First-principles data

tetragonal V4W3 in I4/mmm, No. 139; DFT-PBEsol; volume 14.1 Å³/atom
pyrite-type PbO2 in Pa-3; SevenNet-0 (machine-learned potential); volume 13.6 Å³/atom; vs observed: PbO2 (P42/mnm): volume 13.87 Å³/atom (diffraction)
triclinic Sc10FeRu in P-1, No. 2; r2SCAN+rVV10; volume 21.7 Å³/atom
WMo3Ru4 in P-6m2; PET-OMAD-S (machine-learned potential); volume 14.3 Å³/atom